Benchmark for LiBaB3S6 (Cc)

Volume
- calculated, PET-OMAD-S (machine-learned potential): 21.79 Å³/atom
- calculated, r2SCAN meta-GGA: 22.52 Å³/atom
- calculated, PET-OMat-S (machine-learned potential): 23.4 Å³/atom
- calculated, r2SCAN+rVV10: 21.72 Å³/atom
- calculated, DFT (PBE): 23.19 Å³/atom
- calculated, PBE+D3: 22 Å³/atom
- expt.: 22.00 Å³/atom (diffraction)